Compound & Space group & Method & V/N [A^3/atom] & measured \\
\hline
K2Au3 & Immm & r2SCAN+rVV10 & 26.3 & volume 27.04 Å³/atom (diffraction) \\
tetragonal Cl$_{6}$CrRb$_{2}$ & No. 139 & r2SCAN+rVV10 & 25.8 & - \\
monoclinic IInLi & No. 12 & r²SCAN & 30.0 & - \\
orthorhombic BiBrCdO$_{2}$ & No. 63 & HSE & 19.6 & - \\